formula, space group, experimental value, theory, result
monoclinic BaP3, "C2/m, monoclinic", -, hybrid DFT (HSE06), computed minimum vertical gap between the valence and conduction bands 0.61 eV
mullite-type Bi2Ga4O9, -, band gap = 2.75 eV (powder), hybrid DFT (HSE06), computed minimum vertical gap between the valence and conduction bands 4.28 eV; computed band-gap energy (incl. SOC) 4.08 eV
cubic aluminium antimonide, "F-43m, cubic", "smallest direct gap = 2.22 eV (300 K), band gap = 1.6 eV (zincblende, 0 K), density = 4218 kg/m³, or 4.218 g/cm³ (298 K)", hybrid DFT (HSE06), computed minimum vertical gap between the valence and conduction bands 2.25 eV; computed band-gap energy (incl. SOC) 1.55 eV; theoretical density 4.20 g/cm^3; energy relative to competing phases -289 meV per atom
orthorhombic MgHg2O3, "Cmc2_1, orthorhombic", -, hybrid DFT (HSE06), computed minimum vertical gap between the valence and conduction bands 0.86 eV